Computed values

At the r²SCAN level, the Cu2Sc(211) surface (space group I4/mmm, tetragonal) shows an E_vac − EF of 3.44 eV.
According to RPBE, hexagonal tungsten monocarbide (compare: elements) has a V0 (RPBE) of 10.64 Å³/atom and a RPBE enthalpy of formation ΔHf at 0 K of -0.102 eV atom⁻¹. As measured, it has a volume of 10.38 Å³/atom (diffraction) and a formation enthalpy of -38.07 kJ/mol (298 K).